According to HISS, the neutral point defect V_Se (site 4 of 5) in rhombohedral Be2Zn3Se5 (space group R3m) (40 atoms per supercell) has a theoretical widest gap near the Fermi level of 2.033 eV and a theoretical gap between filled and empty levels of 2.033 eV.

According to GGA-PBEsol, a (101)-oriented surface of tetragonal FeSn4 (space group P4/mcc) (8.5 Å thick film) has a mean distance to the nearest neighbour of 2.544 Å, a distance between the film's outermost nuclei of 7.154 Å and a shortest distance between two atoms of 2.402 Å.

According to LDA, the point defect Sb_Se (next to 1 In and 3 Zn) in rhombohedral Zn3InAlSe6 (space group R3) (site fraction 1/18) has a theoretical widest gap near the Fermi level of 1.001 eV and a theoretical gap between filled and empty levels of 0.000 eV.

According to r²SCAN, a (110)-oriented surface of tetragonal Fe2Al (space group I4_1/amd) (6.3 Å thick film) has a density of states within about 0.2 eV of the Fermi level of 0.564 states/eV per atom, a spin polarisation near the Fermi level of -32.98 % and a largest spin moment on one atom of 2.962 μB.

According to LDA, Re substituting for Se (site 2 of 2) in γ-GaSe (space group R3m) (site fraction 1/14) (remark: doubtful: differences from other cells or methods may come from unequal k-meshes, smearings or other settings) has a largest spin moment on one atom of 2.044 μB.

According to r²SCAN, the point defect K_Ba in cubic Ba3Nb4O12 (space group Im-3m) (site fraction 1/6) has a lattice constant a of 8.078 Å, a mean distance from the doped site to its 12 nearest neighbours of 2.855 Å and a change in volume per atom of -0.955 %.

According to r²SCAN, the neutral point defect V_Al (site 6 of 6) in monoclinic Al6N3P2As (space group Pm) (24 atoms per supercell) has a largest shift of a host atom of 0.502 Å.

According to HISS, the neutral point defect Vac_Br in trigonal VBr2 (vanadium dibromide) (space group P-3m1) (27 atoms per supercell) (remark: not the ground state) has a theoretical widest gap near the Fermi level of 2.300 eV, a theoretical gap between filled and empty levels of 2.300 eV, a net spin moment of the cell of 28 μB and a largest spin moment on one atom of 2.838 μB.

At the HSE06 level, monoclinic ordered Sn0.375Si0.125Ge0.5 (space group Cm) shows a density of states within about 0.4 eV of the Fermi level of 0.044 states/eV per atom.

At the HISS level, a (100)-oriented surface of monoclinic Sc2Al3Ge2 (space group C2/m) (4.8 Å thick film) shows a work function of 4.12 eV.

At the PBEsol+D3(BJ) level, monoclinic SrNa2SeS (space group C2/m) (remark: doubtful: it includes the strain energy of another functional's geometry) shows an energy of mixing from SrNa2S2 and SrNa2Se2 in the P-3m1 structure of 6.255 meV/atom.

According to GGA-PBEsol, the neutral point defect V_Mo (next to 12 Fe, 1 Mo and 3 Ru) in trigonal Mo3RuFe8 (space group P3m1) (36 atoms per supercell) (remark: doubtful) has a density of states within about 0.4 eV of the Fermi level of 1.224 states/eV per atom.

According to SCAN, a (001)-oriented surface of orthorhombic NaHF2 (sodium acid fluoride) (space group Pnnm) (6.9 Å thick film) (remark: doubtful: it includes the strain energy of another functional's geometry) has a surface energy of 0.36 J/m2.

At the HSE06 level, Ba2MgBi2 (space group Ibam) shows a theoretical band gap of 1.10 eV.

According to GGA-PBEsol, Tl substituting for Hg in HgGaAlS3Se (space group P1) (1 in 5) (remark: doubtful: the moment doesn't fit the electron count, so bands are partly filled on this k-mesh) has a net spin moment of the cell of 0.861 μB and a largest spin moment on one atom of 0.165 μB.

According to PET-OMAD-S+D3(BJ) (machine-learned potential), CdHg3ZnTe5 (space group Imm2) (remark: without LO-TO splitting) has a highest zone-center phonon of 184 cm-1.

According to r²SCAN, Pt substituting for B (7-fold site) in α-B (space group R-3m) (1 in 48) has a lattice constant a of 5.012 Å, a lattice constant c of 12.54 Å, a mean distance from the doped site to its 7 nearest neighbours of 2.120 Å and a change in volume per atom of 4.035 %.

According to r²SCAN, a (110)-oriented surface of orthorhombic YSc2InN4 (space group Imma) (9.2 Å thick film) has a mean distance to the nearest neighbour of 2.244 Å, a distance between the film's outermost nuclei of 7.178 Å and a shortest distance between two atoms of 2.160 Å.

According to HSE06, orthorhombic ordered AlP0.4As0.2Sb0.4 (space group Imm2) has a theoretical band gap of 1.33 eV.

According to HSE06, a neutral Zr vacancy (next to 4 S and 2 Se) in a sheet of Zr3S2Se4 (27-atom cell) (remark: doubtful) has an ionization potential of 6.78 eV.

According to r²SCAN, the point defect Pb_Hg in cubic TaHg3 (space group Pm-3m) (dopant: Pb, 16.7%) has a density of states within about 0.4 eV of the Fermi level of 0.454 states/eV per atom.

Measurements on bulk Ba2Cu2Cd2S5 (C2/m) find a band gap of 2.21 eV (UV-vis diffuse reflectance). At the HSE06 level, the (100) surface of Ba2Cu2Cd2S5 (space group C2/m) (19.9 Å film) shows a theoretical band gap of 2.21 eV.

According to HSE06, the neutral point defect As_Ge (site 3 of 3) in tetragonal La2Pd4Ge3As (space group P4mm) (30 atoms per supercell) has a density of states within about 0.4 eV of the Fermi level of 0.358 states/eV per atom.

According to PET-OMat-S (machine-learned potential), K substituting for Sr in Sr2Pt3AgSb4 (space group C222) (1 in 6) has a substitution energy of 1.50 eV.

According to r2SCAN-L, the point defect Ta_Pt in 1T-platinum disulphide (site fraction 1/9) (remark: doubtful: it includes the strain energy of another functional's geometry) has a substitution energy of -1.31 eV.

According to r²SCAN, a neutral O vacancy (next to 1 Ge and 2 Hf) in HfGeO4 (space group Cmmm) (24-atom cell) has a theoretical widest gap near the Fermi level of 2.264 eV and a theoretical gap between filled and empty levels of 2.264 eV.

At the GGA-PBEsol level, a (11-20)-oriented surface of rhombohedral NiCuF6 (space group R-3) (7.3 Å thick film) (remark: doubtful) shows a work function of 8.76 eV.

At the LDA+SOC level, hexagonal Fe3As (space group P6_3/mmc) shows a magnetic moment of 1.74 μB/atom.

At the HSE06 level, a (100)-oriented surface of tetragonal ordered Mg0.5Cd0.25Zn0.25Se (space group I-42m) (11.8 Å thick film) shows a mean distance to the nearest neighbour of 2.446 Å, a distance between the film's outermost nuclei of 12.54 Å and a shortest distance between two atoms of 2.293 Å.

At the MS0 level, the neutral point defect V_Si in hexagonal YAuSi (space group P6_3mc) (24 atoms per supercell) shows a density of states within about 0.4 eV of the Fermi level of 0.446 states/eV per atom.

At the r²SCAN level, the neutral point defect V_Sr in monoclinic Sr2CaPt7Si2 (space group C2/m) (36 atoms per supercell) shows a mean outward shift of the defect site's first shell of neighbours of -0.048 Å and a largest shift of a host atom of 0.431 Å.

At the r²SCAN level, a neutral Zn interstitial in Mg2Zn2S3Te (space group P3m1) (32-atom cell, from the pure elements) shows a formation energy of 2.38 eV.